Sb4TeSe3Cl4 (P3m1) was studied in DFT-LDA, where its calculated smallest direct gap equals 0.671 eV.
Within HSEsol, triclinic C4H6N4O3Se2 (P-1, #2) is found to have a calculated smallest direct gap of 4.171 eV.
Within HSE06 hybrid DFT, rhombohedral CdInSbTe (R3m, #160) is found to have a calculated smallest direct gap of 0.765 eV.
Ca2CdPBi (Cmc21) (-2.25% uniaxial strain along [100]) was studied in HSE06 hybrid DFT, where its calculated smallest direct gap equals 0.644 eV, its E_strain equals 3.871 meV atom⁻¹ and its uniaxial stress (tension positive) equals -1.964 GPa.
triclinic C18H10Cl2O2S2 (P-1, #2) (at 0.5 GPa) was studied in HSE06+D3, where its calculated smallest direct gap equals 2.037 eV. When C18H10Cl2O2S2 (P-1) at ambient pressure is measured, the optical gap is 2.08 eV (295 K, optical spectroscopy).
Within GW (G₀W₀@r²SCAN), monoclinic BaSrLaNbO6 (Cm, #8) is found to have a calculated smallest direct gap of 4.941 eV and an optical transition energy (median) of 9.514 eV.
monoclinic CdC2N2S2 (C2/c, #15) (keeping the CaC2N2S2 lattice) was studied in B3LYP, where its calculated smallest direct gap equals 3.030 eV.
Within DD-RSH-CAM, rhombohedral C5N4 (R3c, #161) ([1-100]–[11-20] shear strain: +6.75%) is found to have a calculated smallest direct gap of 10.22 eV.